Simulation summary

Li<sub>8</sub>CoO<sub>6</sub> (space group #185), uniaxial strain ε = -1% along [0001]
functional: CHGNet 0.3.0 (machine-learned potential)
V/N: 9.6 A^3/atom

YLaSi<sub>2</sub>O<sub>7</sub> (space group #5)
functional: MACE-MPA-0 (machine-learned potential)
V/N: 14.1 A^3/atom

TiPtTe4 (space group P2/m)
functional: PBE+D3(BJ)
V/N: 25.5 A^3/atom

HfGeO<sub>4</sub> (hafnium germanate) (space group #115)
functional: PBE
V/N: 10.9 A^3/atom
measured: HfGeO4 (I41/a): volume = 10.34 Å³/atom (diffraction)

LiInTe<sub>2</sub> (lithium indium telluride) (space group #160)
functional: PBEsol
V/N: 31.8 A^3/atom

GaAl<sub>2</sub>B<sub>3</sub>N<sub>6</sub> (space group #156)
functional: LDA
V/N: 8.1 A^3/atom

La<sub>2</sub>YAlO<sub>6</sub> (space group #6)
functional: PBE
V/N: 17.2 A^3/atom

NaLaTi<sub>2</sub>O<sub>6</sub> (sodium lanthanum titanate) (space group #225), pressure: 6 GPa
functional: r2SCAN
V/N: 11.3 A^3/atom

HfTiI<sub>8</sub> (space group #3)
functional: LDA
V/N: 35.7 A^3/atom

LaYS3 (space group P3m1), +0.5% uniaxial strain along [11-20]
functional: LDA
V/N: 23.5 A^3/atom

PtNiGeSi (space group #6)
functional: PBE
V/N: 14.6 A^3/atom

Pb<sub>5</sub>Se<sub>3</sub>Te<sub>2</sub> (space group #12)
functional: GFN1-xTB (tight binding)
V/N: 27.6 A^3/atom

ZrSiO<sub>4</sub> (zirconium silicate) (space group #5)
functional: MACE-MPA-0 (machine-learned potential)
V/N: 19.7 A^3/atom
measured: ZrSiO4 (I41/amd): volume = 10.99 Å³/atom (diffraction)

ScTaC2 (space group R-3m), +1.6% biaxial strain in the (0001) plane
functional: PBEsol
V/N: 11.7 A^3/atom

2H-tungsten diselenide
functional: GFN1-xTB (tight binding)
V/N: 18.9 A^3/atom
measured: volume = 20.15 Å³/atom (diffraction)

NbW2ReS8 (space group Pmm2)
functional: GFN1-xTB (tight binding)
remark: doubtful: it relaxed to a cell whose proportions differ from the given one's by over 8%
V/N: 16.5 A^3/atom